First-principles data

Formula	Space group	System	Theory	Result	experimental value
HfInSn	Cmcm	-	r2SCAN+SOC	volume 22.2 Å³/atom	-
CsIF₆	R3̄	+2% biaxial strain in the (10-10) plane	vdW-DF3-opt2	calculated band gap 4.03 eV	-
Fe₂P₂O₇	C2/m	-	mTASK	largest spin moment on one atom 3.787 μB	-
TaRuCoZn	F4̄3m	-	SevenNet-l3i5 (machine-learned potential)	volume 14.0 Å³/atom	-
LiBO2	Cc	-	MGGAC	calculated smallest direct gap 6.165 eV	LiBO2 (P21/c): optical gap 7.56 eV (vacuum-UV transmission cutoff)
SrCa₂F₆	P3̄1m	-	WC	volume 16.7 Å³/atom	-
Mg₂ScWS₃O₃	P1	-	OFR2	formation energy -1.87 eV/atom	-
FePd2Cu	P4/mmm	-	MACE-MPA-0 (machine-learned potential)	shear modulus (Hill average) 59.05 GPa; Young's modulus (Hill average) 157.7 GPa; elastic constant C11 232.2 GPa; elastic constant C12 86.85 GPa; elastic constant C13 147.7 GPa; elastic constant C33 214.2 GPa	-